Computed values

Calculations on FrCrSe2 [R-3m] with TASK yield a hole mass (harmonic mean over directions) of 0.735 m_e and a largest spin moment on one atom of 3.583 μB.
Calculations on C6H13ClN2 [Cmc21] with rVV10 yield a volume of 8.1 Å³/atom. In experiments on it, the volume is 8.37 Å³/atom (120 K, diffraction).
Calculations on Mo4AlRuN2 [P-6m2] with SCAN yield a density of states within about 0.2 eV of the Fermi level of 0.611 states/eV per atom.
Calculations on Np2Rh2Sn [P4/mbm] with DFT (r2SCAN) yield a density of states within about 0.2 eV of the Fermi level of 0.899 states/eV per atom, a spin polarisation near the Fermi level of 46.24 % and a largest spin moment on one atom of 3.569 μB.